Simulation summary

[HSE06] skutterudite iridium triarsenide, As-site Sb, on 1 of 24 sublattice sites: substitution energy E_sub = 0.49 eV
[PBEsol] BeZn2Se2Te (P3m1), neutral Te monovacancy, 24-atom cell, μi = μi(pure element): defect formation enthalpy ΔHf = 3.72 eV
[r²SCAN] CrB-type manganese monoboride: unit-cell edge length a = 2.972 Å, unit-cell edge length b = 7.623 Å, c = 2.945 Å; vs expt.: a = 3.01, b = 7.639, c = 2.942 Å (single crystal, single-crystal X-ray diffraction, on the paper's own axes)
[HSE06] (100) Th2NSbO surface (I-4m2), 12.0 Å thick layer (remark: doubtful): work function = 3.23 eV